Calculated properties

DFT-PBEsol run on CsTcCl6 in R-3m finished: computed band gap = 0.00 eV
HSE06+BSE run on tetragonal XeF4 in I4/m, No. 87 finished: Eb (lowest direct exciton) = 3.474 eV, excitation energy of the lowest-lying bright excitonic state = 3.583 eV
DFT (LDA) run on Zr3CN2 in P63/mmc finished: electronic density of states near the Fermi level (within about 0.4 eV) = 0.266 states/eV per atom
r²SCAN+D3(BJ) run on monoclinic PNO2F6 in C2/m, No. 12, -1% biaxial strain in the (001) plane (remark: doubtful) finished: directionally averaged hole effective mass (harmonic mean) = 8.838 mₑ
DFT (LDA) run on monoclinic C14H8Se2 in P21/c, No. 14, on the lattice of C14H8S2 finished: electron effective mass = 1.93 mₑ
PBEsol+DMFT run on cubic LiVRhTl in F-43m, No. 216 finished: largest paramagnetic-state d-shell local moment at long times = 0.320 Bohr magnetons, maximum instantaneous local moment of a d shell = 2.130 Bohr magnetons
BEEF-vdW run on orthorhombic CO2 in Cmce, No. 64 finished: volume = 16.1 Å³/atom; vs expt.: CO2 (Pa-3): volume 14.82 Å³/atom (150 K, diffraction)
SCAN run on rhombohedral Ca4As2HBr in R-3m, No. 166 finished: computed direct band gap = 2.028 eV
DFT (r2SCAN) run on monoclinic Zr4Te5S in C2/m, No. 12, +3% biaxial strain in the (010) plane finished: lattice constant a = 18.07 Å, b-axis length = 3.858 Å, c-axis lattice parameter = 8.252 Å, volumetric mass density = 6.116 g/cm3, mean NN distance = 2.740 Å, minimum first-shell coordination distance d_min of S = 2.519 Å
hybrid DFT (HSE06) run on monoclinic Pb6Se5 in C2/m, No. 12 (remark: doubtful: it includes the strain energy of another functional's geometry) finished: formation energy per atom = -0.45 eV atom⁻¹
PET-OMat-S (machine-learned potential) run on BaCaSr2Zn2Bi4 in Cm, +3% biaxial strain in the (001) plane finished: volume = 35.7 Å³/atom
DFT (r2SCAN) run on tetragonal Rb2O8IBr in I-4m2, No. 119 (remark: doubtful) finished: mean NN distance = 1.907 Å, c-axis lattice parameter = 14.00 Å